{"compound": "monoclinic GaAlO3", "system": "(100) surface, d_slab = 17.7 Å", "method": "HSE06@PBE", "calculated band gap [eV]": 4.8, "experiment": "GaAlO3 (alloy, R-3c): band gap 6.45 eV (film, XPS energy-loss onset)"}
{"compound": "cubic diamond (carbon)", "system": "(111) surface, hydrogen-terminated film, 4.1 Å thick", "method": "rev-vdW-DF2", "calculated band gap [eV]": 2.8, "experiment": "bulk C (diamond, Fd-3m): band gap 5.4 eV (0 K)"}
{"compound": "tetragonal YOCl", "space_group": "P4/nmm", "system": "(100) surface, 3.9 Å film", "method": "DFT (PBE)", "calculated band gap [eV]": 4.9}
{"compound": "TaVO5", "space_group": "P21/m, #11", "system": "(010) surface, d_slab = 9.3 Å", "method": "r2SCANh", "calculated band gap [eV]": 2.4}
{"compound": "Cu3In2AlO6", "space_group": "C2/m, #12", "system": "(100) surface, d_slab = 15.2 Å", "method": "r2SCAN+rVV10", "calculated band gap [eV]": 0.7}
{"compound": "Sb2Se3 (diantimony triselenide)", "space_group": "Pnma, #62", "system": "2D sheet, 2-layer", "method": "HSE06@PBE", "calculated band gap [eV]": 1.2, "experiment": "bulk Sb2Se3 (orthorhombic, Pnma): band gap 1.2 eV"}
{"compound": "VCrP2Se8", "space_group": "C2", "system": "sheet, 2 layers", "method": "r2SCAN+rVV10", "calculated band gap [eV]": 0.2}
{"compound": "In2SbBi", "space_group": "P4mm, #99", "method": "DFT-LDA", "calculated band gap [eV]": 0.0}
{"compound": "VO2 (vanadium(IV) oxide)", "system": "(100) slab, ≈9 Å thick, O → S substitution at the outermost O sites", "method": "PBE+U", "calculated band gap [eV]": 0.0}
{"compound": "PtCoO2", "space_group": "R-3m", "system": "(11-20) surface, 5.6 Å film", "method": "DFT (PBE)", "calculated band gap [eV]": 0.0, "experiment": "bulk PtCoO2 (delafossite 3R, R-3m): band gap 0 eV (metallic, no gap)"}
{"compound": "BaPtSi3", "space_group": "I4mm, #107", "system": "(100) surface, d_slab = 4.4 Å", "method": "DFT (PBE)", "calculated band gap [eV]": 0.0, "experiment": "bulk BaPtSi3 (I4mm): band gap 0 eV (a metal, no gap)"}
{"compound": "ordered Hf0.5Zr0.5O2", "space_group": "P21/c, #14", "system": "(010) surface, d_slab = 9.8 Å", "method": "DFT (PBEsol)", "calculated band gap [eV]": 4.0}
{"compound": "ordered GaAs0.25P0.75", "space_group": "P-43m, #215", "method": "HSE06@PBE", "calculated band gap [eV]": 1.9, "experiment": "GaAs0.25P0.75 (alloy, F-43m): band gap 2.12 eV (300 K, indirect, single-crystal epitaxial film, optical measurement)"}
{"compound": "CaGa2", "space_group": "P63/mmc, #194", "system": "(10-10) surface, d_slab = 11.5 Å", "method": "r2SCAN meta-GGA", "calculated band gap [eV]": 0.0}
{"compound": "wurtzite boron monophosphide", "system": "(10-10) surface, d_slab = 11.0 Å", "method": "DFT (PBEsol)", "calculated band gap [eV]": 0.5, "experiment": "bulk BP (zinc blende, F-43m): band gap 2.0 eV"}
{"compound": "InAlS3", "space_group": "Cm, #8", "system": "2D sheet, 3-layer", "method": "HSE06 hybrid DFT", "calculated band gap [eV]": 1.9}